How well do first-principles methods describe TaIr (Pmma)?

Volume. Calculations give 15.85 Å³/atom with r2SCAN, 15.62 Å³/atom with PBEsol, 15.78 Å³/atom with HSE06, 15.84 Å³/atom with r²SCAN+SOC, 15.71 Å³/atom with r²SCAN+rVV10, 15.62 Å³/atom with PET-OMAD-S (machine-learned potential), 16.15 Å³/atom with MACE-MPA-0 (machine-learned potential), 16.18 Å³/atom with SevenNet-l3i5 (machine-learned potential), 16.13 Å³/atom with PBE and 16.19 Å³/atom with SevenNet-0 (machine-learned potential). In the lab it is 15.47 Å³/atom (diffraction).